With DFT-PBE, we obtain for monoclinic ZnAl$_2$P$_2$I$_2$ in C2 (+1% (001) biaxial strain) a hole effective mass m$_h$* harmonically averaged over directions of 0.769 m_e, a strain energy E$_s$ of 1.283 meV per atom and an average of the two in-plane principal stresses (tension taken as positive) of 0.746 GPa.
Calculations on rhombohedral perovskite LaAlO$_3$ (ε_[1-100] = +2.4%, uniaxial) with DFT (LDA) yield a mean lateral strain ε$_{lat}$ of -0.561 %.
Calculations on B1 AgCl (ε_[001] = -1.5%, uniaxial) with PBE0@PBE yield a theoretical band gap of 3.05 eV. Experimentally, unstrained AgCl (Fm-3m) has a band gap of 3.2 eV (298 K).
With rSCAN, we obtain for orthorhombic Ti$_3$NiSi$_4$ in Pmc2$_1$ (+1% (001) biaxial strain) a N(E) within ~0.4 eV of E$_F$ of 0.513 states/eV per atom, a strain energy E$_s$ of 1.972 meV per atom and an average of the two in-plane principal stresses (tension taken as positive) of 2.300 GPa.
With rigid-ion Morse (force field), we obtain for orthorhombic GeSi$_2$O$_6$ in C222 (-0.5% (001) biaxial strain) a volume of 14.8 Å^3/atom.
With LAK, we obtain for cubic FeO in Fm-3m (+0.5% (001) biaxial strain) a N(E) within ~0.2 eV of E$_F$ of 0.575 states/eV per atom, an average Fermi velocity of 3.477 10⁵ m/s, a spin polarisation near the Fermi level of -99.96 % and a highest spin moment of any atom of 3.697 Bohr magnetons. Measurements on FeO (Fm-3m) find an ordered moment of 4.03 μB (for Fe, for the composition Fe₀.₉₉O, at 8 K, by neutron diffraction, on a powder).
With LAK, we obtain for FeSi-type RuSi a volume of 13.4 Å^3/atom.
Calculations on monoclinic ordered Na$_{0.5}$Li$_{0.5}$Ga$_4$ in C2/m with DFT (LDA) yield a theoretical band gap of 0.00 eV.
With DFT-PBEsol, we obtain for TiAlO3 in R3c, No. 161 (+3% uniaxial strain along [1-100], other dimensions held) a theoretical band gap of 0.00 eV.
With DFT-PBEsol, we obtain for ZnSiN2 in P3m1 (remark: without LO-TO splitting) a highest optical phonon frequency at Γ of 999 1/cm.
Calculations on WMoIrAg in Pmm2 with DFT-PBE yield a volume of 15.6 Å^3/atom.
Calculations on rhombohedral FeBr$_3$ in R-3 (+1.2% (0001) biaxial strain) with rVV10 yield a volume of 27.5 Å^3/atom.
With DFT-PBE, we obtain for NaBiSe2 in P4/mmm a mass density of 6.124 g/cm3, a mean NN distance of 2.902 angstrom, a length of lattice vector a of 4.268 angstrom, a length of lattice vector c of 5.803 angstrom and a Se-site bond length averaged over the 6 nearest neighbours of 2.979 angstrom. Experimentally, NaBiSe2 (NaCl type, disordered cations, Fm-3m) has a density of 6.4 g/cm³ (powder, pycnometer).
Calculations on monoclinic YAlTaNbO$_8$ in P2 (ε_[010] = -1%, uniaxial) with DFT-PBE yield a theoretical band gap of 3.39 eV.
With PET-OMat-S (machine-learned potential), we obtain for epsilon-In$_2$S$_3$ (+3% biaxial strain in (11-20), no Poisson relaxation) a strain energy E$_s$ of 17.78 meV per atom and an average of the two in-plane principal stresses (tension taken as positive) of 3.853 GPa.
With SevenNet-0 (machine-learned potential), we obtain for B3Al2Sb5 in Imm2 a volume of 22.1 Å^3/atom.